DFT results

| Formula | Symmetry | System | measured | Theory | Remark | Result |
|---|---|---|---|---|---|---|
| MnAsS₄ | C2/m, No. 12 | moments aligned in the same direction | - | OFR2 | - | largest spin moment on one atom 2.547 μB |
| C₄H₁₂Cl₂CuN₂₀ | P4nc, No. 104 | - | - | HSE06+D3(BJ) | - | largest spin moment on one atom 0.760 μB |
| HfVTi₃S₁₀ | P3m1, No. 156 | - | - | HSE06+D3(BJ) | - | largest spin moment on one atom 1.260 μB |
| NdCuSn₃ | I4mm, No. 107 | - | - | HSE12 | not the ground state | largest spin moment on one atom 3.127 μB |
| Sr₂CoN₂O₈ | C2/m, No. 12 | under 8 GPa | - | HSE06 hybrid DFT | - | largest spin moment on one atom 0.897 μB |
| Ag₃Mn₃VS₈ | R3̄m, No. 166 | with the lattice vectors of Ag₃Mn₃VSe₈ | - | HSE06 hybrid DFT | - | largest spin moment on one atom 4.184 μB |
| Ba₂RuFeO₆ | Fm3̄m, No. 225 | uniaxial [111] strain of +0.75% | - | r2SCAN meta-GGA | - | largest spin moment on one atom 4.036 μB; energy relative to the unstrained cell 0.484 meV/atom; uniaxial stress, positive in tension 1.884 GPa |
| Sr₂Cr₃As₂O₂ | I4/mmm, No. 139 | FM | Sr2Cr3As2O2 (I4/mmm): ordered moment 2.19 μB (for Cr, 4 K, neutron powder diffraction) | DFT (PBEsol) | doubtful: differences from other cells or methods may come from unequal k-meshes, smearings or other settings | largest spin moment on one atom 2.574 μB |
| KFeO₆I | P312, No. 149 | under 5 GPa | - | HSE06 hybrid DFT | - | largest spin moment on one atom 1.925 μB; median energy of the optical transitions 8.615 eV |
| IrMn | P4/mmm, No. 123 | shear strain of +1.2% between the [110] and [001] directions | - | HSE06 hybrid DFT | doubtful: the result may have an error that comes from the set-up or the analysis | largest spin moment on one atom 4.214 μB |
| CuCl₂ | - | two-dimensional crystal, uniaxial strain εyy = +1.2%, y in-plane and ⊥ shortest lattice vector | - | DFT (PBEsol) | - | largest spin moment on one atom 0.464 μB; energy relative to the unstrained cell 0.036 meV/atom; uniaxial stress, positive in tension 0.117 N/m |
| Ba2LaRuO6 | R-3 | -0.8% uniaxial strain along [1-100] | unstrained Ba2LaRuO6 (P-1): ordered moment 1.96 μB (powder, for Ru, neutron diffraction) | DFT (PBEsol) | - | largest spin moment on one atom 1.498 μB; energy relative to the unstrained cell -0.076 meV/atom; uniaxial stress, positive in tension 0.061 GPa |
| LuVNO | P4/mmm, No. 123 | (001) in-plane biaxial strain of +4.5% | - | PBE0 | - | largest spin moment on one atom 2.526 μB |
| CdCoF₅ | Immm, No. 71 | spins antiparallel between neighbouring (110) planes | - | N12 | - | largest spin moment on one atom 2.947 μB; energy relative to the ferromagnetic start -24.70 meV per Co atom |
| MnSbS₂Br | C2/m, No. 12 | (001) plane strained biaxially by -3%, remaining dimensions unchanged | - | DFT (PBEsol) | - | largest spin moment on one atom 4.272 μB; energy relative to the unstrained cell 16.45 meV/atom; mean in-plane stress, positive in tension -4.201 GPa |
| CoNi₃Al₂ | Pmmm, No. 47 | moments aligned in the same direction | - | AM05 | - | largest spin moment on one atom 1.469 μB |